- c-silicon: DFT-r2SCAN atomic volume 20 Å³ per atom [experimental value: volume = 20.02 Å³/atom (298 K, diffraction)]
- ordered K₀.₅Na₀.₅TaO₃ (space group R3): DFT-PBE enthalpy of formation -2.6 eV atom⁻¹
- C11b NbSi2 (space group I4/mmm): DFT-r2SCAN electronic density of states near the Fermi level (within about 0.2 eV) 0.285 states/eV per atom, average band velocity magnitude at E_F 7.290 10⁵ m/s
- L12 MnPt₃, (111) facet, 6.7 Å film: DFT-PBEsol (remark: doubtful) spin polarization P close to the Fermi level 0.19 %
- BiSbBr6 (space group C2): vdW-DF-cx (remark: without LO-TO splitting) highest-frequency Γ mode without LO–TO splitting 185 cm^-1
- SnGeSiN₄ (space group Pm), C-for-N substitution (site 8 of 8), 12.5% C: DFT-PBEsol cell spin magnetic moment 1 Bohr magnetons, highest spin magnetic moment among all atomic sites 0.401 Bohr magnetons
- ordered Hf₀.₇₅Zr₀.₂₅Al₃ (space group Amm2): DFT-r2SCAN mass density 5.832 g/cm3, average nearest-neighbor distance 2.814 Å, unit-cell edge length a 5.634 Å, cell length b 5.635 Å, lattice parameter c 17.05 Å, avg. distance from Zr to its 12 NNs 2.891 Å
- RuIr (space group P4/mmm): DFT (LDA) atomic volume 13 Å³ per atom
- thallium gallium diselenide (TlGaSe₂) (space group I4/mcm), (100) facet, 15.6 Å film: DFT-PBEsol electron affinity (EA) 4.9 eV
- CaPbTe₂ (space group R-3m), (11-20) facet, 6.8 Å film: RPBE (remark: doubtful: it includes the strain energy of another functional's geometry) surface formation energy 0.5 J/m²
- Be₃CuO₄ (space group Amm2), F-for-O substitution (next to 4 Be), 1 in 16: SevenNet-0 (machine-learned potential) substitution energy -1.4 eV
- ordered Ge₁.₅Si₁.₅N₄ (space group C2): HSE06+D3(BJ) calculated maximum bandgap in the neighbourhood of the Fermi energy 4.588 eV, calculated energy gap between occupied and unoccupied states 4.588 eV
- W₂MoVS₈ (space group Pmm2), Nb-for-W substitution (site 2 of 2), 1 in 4: PBE+D3(BJ) electronic density of states near the Fermi level (within about 0.4 eV) 0.314 states/eV per atom, spin polarization P close to the Fermi level -0.90 %, cell spin magnetic moment 0.101 Bohr magnetons, highest spin magnetic moment among all atomic sites 0.034 Bohr magnetons
- Ti₂Pd₃ (space group Cmcm), (001) facet, 9.1 Å film: DFT-PBEsol WF 4.4 eV
- BaCu (space group P63/mmc), (10-10) surface, 11.6 Å film: DFT-PBE average nearest-neighbor distance 2.857 Å, extent of the slab's atomic coordinates along the surface normal 10.18 Å, shortest interatomic distance 2.454 Å
- Nb₂MoCo₉ (space group R3m): DFT-PBEsol enthalpy of formation -0.2 eV atom⁻¹
- M'-YTaO4 (space group P2/c): PBE0 calculated maximum bandgap in the neighbourhood of the Fermi energy 6.380 eV, calculated energy gap between occupied and unoccupied states 6.380 eV [experimental value: optical gap = 5.1 eV (at an unstated temperature, from absorption and luminescence, on a powder)]
- Al2PAs (space group Cm), Sn substituting for As (site 3 of 3), 8.33% Sn: DFT-PBEsol (remark: doubtful: the moment doesn't fit the electron count, so bands are partly filled on this k-mesh) calculated maximum bandgap in the neighbourhood of the Fermi energy 0.538 eV, calculated energy gap between occupied and unoccupied states 0.000 eV
- Mg3Zn2CdO6 (space group P31m), (10-10) surface, 10.0 Å film: HSEsol calculated electronic band gap 3.3 eV
- ScLa2FeO6 (space group R-3): DFT-PBE (remark: not the ground state) net magnetic moment μ 0.2 μ_B/atom
- ordered In₀.₅Ga₀.₅S (space group R3m): PBE+D3(BJ) calculated electronic band gap 0.9 eV
- Y₂Sc₃N₅ (space group Immm): DFT-PBEsol atomic volume 12 Å³ per atom
- In (space group Im-3m), (001) surface, 7.4 Å film: LDA+SOC (remark: doubtful: the k-mesh, or the interpolation on it, may be too coarse) electronic density of states near the Fermi level (within about 0.2 eV) 0.345 states/eV per atom
- 2H-tungsten telluride (space group P6₃/mmc): DFT-r2SCAN calculated electronic band gap 0.9 eV [experimental value: WTe2 (1T', 6-layer polytype): band gap = 0.06 eV (quantum spin Hall monolayer on bilayer graphene/6H-SiC, ARPES)]
- ordered Mg₀.₇₅Hg₀.₂₅O (space group Cmmm), neutral vacancy on the Hg sublattice, 32-atom cell: DFT-PBE cell spin magnetic moment 2 Bohr magnetons, highest spin magnetic moment among all atomic sites 0.156 Bohr magnetons
- hexagonal yttrium oxide sulfide (space group P-3m1), (11-20) facet, 5.6 Å film: DFT-PBEsol ionisation energy 4.2 eV
- Cu2O (space group Pn-3m), (111) surface, 5.0 Å film: vdW-DF-C09 ionisation energy 5.3 eV [experimental value: ionisation energy = 5.78 eV ((111) face, 90 K, 6 eV laser photoemission)]
- ordered SnS₁.₅Se₀.₅ (space group Pm), free-standing 2D crystal, 2 layers: PBE+D3(BJ) energy of cleavage 0.3 J/m²
- ordered Al₀.₇₅Ga₀.₂₅Sb (space group P-43m): DFT-PBEsol bulk modulus B 54 GPa
- rock salt silver(I) bromide (space group Fm-3m): GFN1-xTB (tight binding) calculated maximum bandgap in the neighbourhood of the Fermi energy 1.802 eV, calculated energy gap between occupied and unoccupied states 1.802 eV [experimental value: band gap = 2.68 eV]
- Ag₂GaSn (space group P-6m2), (11-20) facet, 8.1 Å film: DFT-PBEsol (remark: doubtful: it includes the strain energy of another functional's geometry) surface formation energy 0.6 J/m²
- metallic rhodium (Rh), (11-20)-oriented slab, about 8 Å thick: DFT-PBE calculated electronic band gap 0.0 eV